Simulation summary

Calculations on 8H-SiC [P6₃mc] with LDA yield a computed direct band gap of 2.812 eV. In experiments on SiC (cubic, F-43m), the smallest direct gap is 6.0 eV (300 K).

With r²SCAN, we obtain for B1 ZnO a lattice parameter a of 4.278 Å, a ρ of 6.902 g/cc, a mean NN distance of 2.139 Å, a shortest O–neighbor distance in the first coordination shell of 2.139 Å and a distance from O to its farthest first-shell neighbor of 2.139 Å. As measured, it has a = 4.28 Å (NaCl type) and a density of 6.91 g/cm³ (rock salt).

Calculations on monoclinic Cs₂SiS₃ [C2/m] with SCAN+rVV10 yield a computed direct band gap of 3.420 eV.

With LDA, we obtain for rhombohedral Ag₂Ni₃In [R3̄m] (constrained to the Mg₂Ni₃In lattice) a computed Eg of 0.00 eV.

With HISS, we obtain for monoclinic Mg₂Cd [C2/c] (constrained to the Mg₂Rh lattice) a near-Fermi-level density of states (DOS, window half-width ≈ 0.2 eV) of 0.217 states/eV per atom.

With SevenNet-l3i5 (machine-learned potential), we obtain for PbTe [P63/mmc] (-0.8% uniaxial strain along [11-20]) a lowest zone-center optical phonon frequency (negative if imaginary) of 19.92 cm^-1.

With LDA, we obtain for monoclinic Y₄Te₃Se₂S₂ [C2] (remark: doubtful) a harmonic average of the effective mass of holes over crystal directions of 0.553 m₀.

With N12, we obtain for tetragonal BaGa₂Te₄ [P4/nbm] a volume of 34.7 A^3/atom.

Calculations on TiRu [P4/mmm] with GGA-PBEsol yield a near-Fermi-level density of states (DOS, window half-width ≈ 0.4 eV) of 0.287 states/eV per atom, a direction-averaged Drude plasma frequency of 4.965 eV and a directionally averaged resistivity–mean free path product of 14.56 10⁻¹⁶ Ω m².

With r2SCAN+SOC, we obtain for monoclinic Zn₂Sn₂P₃Sb [C2] a harmonic average of the effective mass of holes over crystal directions of 0.125 m₀.

With r²SCAN, we obtain for rhombohedral Ba₂Mg₃Al [R3̄m] a near-Fermi-level density of states (DOS, window half-width ≈ 0.2 eV) of 0.804 states/eV per atom.

With MACE-MPA-0 (machine-learned potential), we obtain for tetragonal Y₂Zn [I4/mcm] an incompressibility of 43 GPa.

Calculations on tetragonal CdZnSe₂ [P4̄m2] (under biaxial strain of +1% in the (001) plane) with r2SCAN0 yield a computed Eg of 2.76 eV. Experimentally, unstrained CdZnSe2 (alloy, F-43m) has a band gap of 2.1 eV (experimental value quoted from Adachi's 2009 compilation).

Calculations on tetragonal NiPt₅Fe₂ [I4/mmm] with HSE yield a computed Eg of 0.00 eV.

With PET-OMat-S (machine-learned potential), we obtain for trigonal MgZn₂P₂ [P3̄m1] a volume of 17.6 A^3/atom.

With HISS, we obtain for tetragonal Ga₂Al₃P₅ [I4̄m2] (under 3 GPa) a computed Eg of 2.47 eV.